crystal & space group & case & method & remark & result & experimental value \\
\hline
CsHf2N3 & P-3m1 & - & vdW-DF-cx & - & volume 14.9 Å³ per atom & - \\
cubic ZnTe & - & - & TM & - & volume 27.8 Å³ per atom & volume 28.08 Å³/atom (diffraction) \\
Lu1 Si1 & Cmcm & - & MACE-MPA-0 (machine-learned potential) & - & formation energy -0.81 eV per atom & - \\
K1 Li6 O6 P1 & R$\bar{3}$m & - & HSE03 & - & calculated band gap 5.60 eV & - \\
Ir4Ni & R-3m & - & PET-OMat-S (machine-learned potential) & - & elastic constant C44 157.6 GPa; Poisson's ratio (Hill average) 0.252; longitudinal speed of sound in a polycrystal 5.231 km/s; transverse speed of sound in a polycrystal 3.011 km/s; elastic Debye temperature 414.1 K & - \\
Ca4As2HI & R-3m & - & DFT (LDA) & - & electron effective mass 0.58 electron masses & - \\
Fe1 I4 Li1 & I$\bar{4}$ & - & HISS & not the ground state & elastic Debye temperature 78.32 K & - \\
Ge1 Pd3 Pt3 Si2 & P$\bar{6}$2m & - & DFT-PBEsol & without LO-TO splitting & highest zone-center phonon 393 cm⁻¹ & - \\
Rh2 Ti1 & P6$_{3}$/mmc & - & DFT-PBEsol & - & phonon-limited resistivity at 300 K 26.8 μΩ cm & - \\
As1 Hf1 P2 Ta2 & Amm2 & - & DFT-PBEsol & - & phonon-limited resistivity at 300 K 53.7 μΩ cm & - \\
Se2 Sn1 Te2 Zr1 & P3m1 & - & rVV10 & - & density of states within about 0.2 eV of the Fermi level 0.300 states/eV per atom; shear modulus (Hill average) 11.89 GPa; Young's modulus (Hill average) 31.59 GPa; elastic constant C11 70.70 GPa; elastic constant C12 27.26 GPa; elastic constant C13 16.37 GPa & - \\
Co4 Ga3 Mn1 & R$\bar{3}$m & -2.4% (0001) biaxial strain & DFT-r2SCAN & - & calculated band gap 0.00 eV & - \\
As1 B1 Ga3 N3 & P3m1 & - & DFT-r2SCAN & - & volume 12.9 Å³ per atom & - \\
SrTaP2O8 & C2/m & +2% biaxial strain in the (001) plane, other dimensions held & PET-OMAD-S (machine-learned potential) & - & energy relative to the unstrained cell 6.118 meV/atom; mean in-plane stress, positive in tension 3.512 GPa & - \\
α-AuO$_{2}$F$_{6}$ & - & pressure: 4 GPa & r2SCAN+D3(BJ)-ATM & - & magnetic moment 0.11 μB per atom & - \\
ordered In$_{0.25}$Ga$_{0.25}$Al$_{0.5}$N & Amm2 & - & DFT (LDA) & - & volume 11.6 Å³ per atom & - \\
Ag3 Sc1 Y2 & P4/mmm & - & DFT-HSE06 & - & formation energy -0.32 eV per atom & - \\
Cu2 O1 & Pn$\bar{3}$m & pressure: 8 GPa & HISS & - & calculated band gap 2.84 eV & Cu2 O1 (Pn-3m) at ambient pressure: band gap 2.17 eV (300 K, direct) \\
RhGa & Pm-3m & on the lattice of CoGa & WC & - & density of states within about 0.2 eV of the Fermi level 0.326 states/eV per atom; mean Fermi velocity 5.625 10⁵ m/s & - \\
N3 Y1 Zr2 & P$\bar{3}$m1 & - & DFT-PBEsol & - & lowest optical phonon at the zone centre (negative if imaginary) 144.0 cm⁻¹ & - \\
CdSn4S5 & R-3m & - & MACE-MPA-0 (machine-learned potential) & - & volume 24.2 Å³ per atom & - \\
BaLaNO & R3m & +1% biaxial strain in the (10-10) plane & DFT-HSE06 & - & lowest optical phonon at the zone centre (negative if imaginary) 53.59 cm⁻¹ & - \\
monoclinic Cu$_{2}$GeS$_{3}$ & Cc & +1% (010) biaxial strain & M06-SX & - & calculated smallest direct gap 1.481 eV & unstrained Cu2GeS3 (Cc): band gap 1.59 eV (exciton photoluminescence) \\
Au1 Rh1 Ti1 & C2/c & - & DFT-PBEsol & - & bulk modulus 201 GPa & - \\
Cu2 O2 Pb1 Se2 Sr1 & P3m1 & - & optPBE-vdW & - & volume 20.6 Å³ per atom & - \\
Co1 Sn2 & I4/mcm & uniaxial [110] strain of +3% & DFT-r2SCAN & - & lowest optical phonon at the zone centre (negative if imaginary) 95.59 cm⁻¹ & - \\
Ag1 Cu2 Sb1 Te4 & I$\bar{4}$2m & - & DFT-PBEsol & - & lowest optical phonon at the zone centre (negative if imaginary) 38.90 cm⁻¹ & - \\
CsIrO2 & P-3m1 & - & DFT-HSE06 & - & elastic constant C33 240.3 GPa; elastic constant C44 17.02 GPa; Poisson's ratio (Hill average) 0.306 & - \\
fct FePt & - & - & r2SCAN+rVV10 & - & volume 13.8 Å³ per atom & volume 13.80 Å³/atom (diffraction) \\
Ag1 Al4 Pd5 & P4/mmm & - & vdW-DF3-opt1 & doubtful: it includes the strain energy of another functional's geometry & formation energy -0.77 eV per atom & - \\
Sr4InGa5Si2 & Imm2 & - & GAM & - & volume 27.1 Å³ per atom & - \\
K2ThCu2S4 & C2/m & +1.5% biaxial strain in the (100) plane, other dimensions held & DFT-PBEsol & without LO-TO splitting & highest zone-center phonon 306 cm⁻¹ & - \\